Simulation summary

Task: estimate the rev-vdW-DF2 result for CrSi (chromium monosilicide) in P2_13.
Answer: cell length a 4.579 Å
In experiments on CrSi (P213), a = 4.629 Å (cubic B20, X-ray diffraction).

Task: estimate the r2SCAN+D3 result for hcp Cd in P63/mmc.
Answer: cell length a 2.948 Å and unit cell dimension c 5.666 Å
As measured, it has a = 2.979, c = 5.618 Å (HCP).

Task: estimate the rVV10 result for C15 Ir2Lu.
Answer: cell length a 7.582 Å
In experiments on it, a = 7.443 Å (C15).

Q: What does r2SCAN+D3 give for Nb2Cs3AsSe11 in Cc?
A: The cell length a is 15.297 Å, the b-axis length is 13.802 Å, the unit cell dimension c is 10.233 Å and the crystallographic angle β is 98.37 degrees.